First-principles data

cadmium diiodide (CdI2), 2D sheet / HSE06 / theoretical smallest direct gap: 3.753 eV
indium(II) sulfide (InS) [No. 140], at the lattice parameters of InSe / GGA-PBEsol / theoretical smallest direct gap: 0.247 eV [expt.: unstrained InS (orthorhombic, Pnnm): smallest direct gap = 2.58 eV (single crystal, 10 K, optical absorption)]
Hf3ZrO8 [Pmm2] / r²SCAN / theoretical smallest direct gap: 5.093 eV
NaAgO [No. 129] / HSE06 / theoretical smallest direct gap: 0.568 eV
GeSi5N8 [No. 6] / mBJ / theoretical smallest direct gap: 5.168 eV
P2Te3 [No. 62], (100) plane strained biaxially by -1% / HSE06 / theoretical smallest direct gap: 0.607 eV
Al2PAs [No. 160] / B3LYP / theoretical smallest direct gap: 3.509 eV
wurtzite copper monochloride [No. 186], uniaxial [1-100] strain of +1% / GFN1-xTB (tight binding) / theoretical smallest direct gap: 1.786 eV [expt.: unstrained CuCl (F-43m): band gap = 3.31 eV]
SnHfSrBaO6 [No. 47], uniaxial [010] strain of -0.8% / GGA-PBE / theoretical smallest direct gap: 3.335 eV
CaCdSi2O6 [C2/c] / PBE0 / theoretical smallest direct gap: 6.407 eV
Al2GaIn3N6 [No. 156] / HSE06@PBE / theoretical smallest direct gap: 1.418 eV
stannic selenide (SnSe2), 2D sheet / HSE03 / theoretical smallest direct gap: 1.603 eV
Cd2LaSbO6 [R-3] / GW (G0W0@PBEsol) / theoretical smallest direct gap: 3.319 eV
zinc-blende aluminium arsenide, pressurized to 4 GPa / GLLB-SC / theoretical smallest direct gap: 3.469 eV [expt.: AlAs (F-43m) at ambient pressure: smallest direct gap = 3.0 eV (approximate)]
ScIn3Ga2N6 [Cm] / HSEsol / theoretical smallest direct gap: 1.861 eV
H2CdO2 [P-3m1], -0.8% biaxial strain in the (0001) plane / LDA / theoretical smallest direct gap: 2.147 eV
BiSbSe2Te [No. 12], uniaxial [001] strain of -2% / PBE+D3(BJ) / theoretical smallest direct gap: 0.205 eV [expt.: unstrained BiSbSe2Te (tetradymite solid solution, R-3m): band gap = 0.3 eV (77 K, scanning tunneling spectroscopy)]
NaBrF2 [No. 166], at the lattice parameters of NaIF2 / PBE+SOC / theoretical smallest direct gap: 2.685 eV
SbGaS2Te [Imm2] / PBE0 / theoretical smallest direct gap: 1.045 eV
Ge3N4 [I-43d], +1.5% biaxial strain in the (111) plane, other dimensions held / PBE0@PBE / theoretical smallest direct gap: 3.681 eV
Li4AsH [No. 88], -2.25% strain along [001], no Poisson relaxation / HSE06@PBE / theoretical smallest direct gap: 2.053 eV
Mg4PI5 [P-62m] / PBE0@PBE / theoretical smallest direct gap: 2.857 eV
wurtzite zinc telluride / HSE03 / theoretical smallest direct gap: 2.088 eV [expt.: ZnTe (P63mc): band gap = 2.3 eV (nanostructure, micro-photoluminescence of single nanowires at room temperature)]
Al2GaP3 [No. 21], (010) plane strained biaxially by -3% / rSCAN / theoretical smallest direct gap: 1.657 eV
ZrHfS4, 2D sheet, +3% in-plane uniaxial strain perpendicular to the shortest lattice vector / PBE0@PBE / theoretical smallest direct gap: 2.929 eV
Na2O [Pn-3m] / r²SCANh / theoretical smallest direct gap: 1.717 eV
SnZrSe4, 2D sheet, in-plane strain: -1.5%, biaxial / HSE06 / theoretical smallest direct gap: 1.029 eV
orthorhombic tridymite (silicon(IV) oxide) [No. 20], uniaxial [010] strain of +1% / HSE06@PBE / theoretical smallest direct gap: 7.330 eV [expt.: unstrained SiO2 (P42/mnm): optical gap = 8.75 eV (single crystal, 290 K, optical absorption threshold)]
ZnMg3Te4 [No. 215], (111) plane strained biaxially by -1% / PBE0@PBE / theoretical smallest direct gap: 3.294 eV
AlGaInSb3 [No. 156], uniaxial [1-100] strain of +1% / MS2 (remark: doubtful: the gap is so narrow that the bands may be crossed or inverted) / theoretical smallest direct gap: 0.037 eV
lead(II) zirconate (PbZrO3) [No. 221], pressurized to 5 GPa / LDA (VWN) / theoretical smallest direct gap: 2.371 eV
Sc2Sn2S5, sheet / WC / theoretical smallest direct gap: 0.794 eV